Calculated properties

With MACE-MPA-0 (machine-learned potential), we obtain for InNb6Pb (space group Pm-3, cubic) (remark: without LO-TO splitting) a highest zone-center phonon of 119 cm-1.
With DFT (PBE), we obtain for Pt3NiSi4 (space group Pmc21) (+1.5% biaxial strain in the (001) plane, other dimensions held) a density of states within about 0.4 eV of the Fermi level of 0.299 states/eV per atom and a mean in-plane stress, positive in tension of 5.231 GPa.
Calculations on GeSi2 (space group P-3m1, trigonal) with PET-OMAD-S (machine-learned potential) yield a shear modulus (Hill average) of 47.03 GPa, a Young's modulus (Hill average) of 118.1 GPa, an elastic constant C11 of 151.1 GPa, an elastic constant C12 of 49.60 GPa, an elastic constant C13 of 41.08 GPa and an elastic constant C33 of 158.2 GPa.
Calculations on Al4Pt (space group Ccce, orthorhombic) with PET-OMat-S (machine-learned potential) yield a volume of 18 Å³/atom.
Calculations on lithium zirconium nitride (Li2ZrN2) (space group P-3m1, trigonal) (+3% [11-20] uniaxial strain) with HSE06@PBE yield a computed smallest direct gap of 3.760 eV.
Calculations on zincblende zinc(II) sulfide with r2SCAN+D3(BJ) yield a volume of 19 Å³/atom. In the lab, it shows a volume of 19.84 Å³/atom (diffraction).
Calculations on manganese monosulfide (MnS) (space group R-3m, rhombohedral) (same cell size and shape as MnSe) with PBE0 yield a computed band gap of 4.0 eV.
Calculations on ZrSiO4 (space group C2) with PBE+U (remark: doubtful) yield an electron effective mass of 4.96 m_e.
Calculations on AlGa (space group Cmmm, orthorhombic) with DFT-LDA yield a density of states within about 0.2 eV of the Fermi level of 0.393 states/eV per atom.
With DFT-LDA, we obtain for B2 RuAl (space group Pm-3m) a density of states within about 0.2 eV of the Fermi level of 0.772 states/eV per atom and a mean Fermi velocity of 5.704 10⁵ m/s.
Calculations on MgO6Zn5 (space group Cm, monoclinic) with rigid-ion Morse (force field) yield a lowest optical phonon at the zone centre (negative if imaginary) of 97.10 cm⁻¹.
Calculations on CuAu-ordered GaInSb2 (space group P-4m2) (at 4 GPa) with DFT (PBE) yield a lattice constant a of 4.408 Å, a lattice constant c of 6.261 Å, a density of 5.841 g/cm³, a mean distance to the nearest neighbour of 2.674 Å and a mean distance from the In site to its 4 nearest neighbours of 2.767 Å.
With PBE+U, we obtain for F18Li6TiV2 (space group C2, monoclinic) a magnetic moment of 0.1 μB/atom.
With DFT (PBE), we obtain for Ge3Se3Sn2Te2 (space group R3m, rhombohedral) (+2.4% [010] uniaxial strain) a computed smallest direct gap of 0.389 eV.
With DFT (PBEsol), we obtain for Cu2GaS4Tl (space group I-4, tetragonal) a computed band gap of 0.0 eV.
With DFT (PBEsol), we obtain for Ge2NbO6Zr (space group Pmm2, orthorhombic) (at 3 GPa) a lattice constant a of 3.940 Å, a lattice constant b of 7.916 Å, a lattice constant c of 4.198 Å, a density of 5.395 g/cm³, a mean distance to the nearest neighbour of 1.982 Å and a mean distance from the Nb site to its 5 nearest neighbours of 1.970 Å.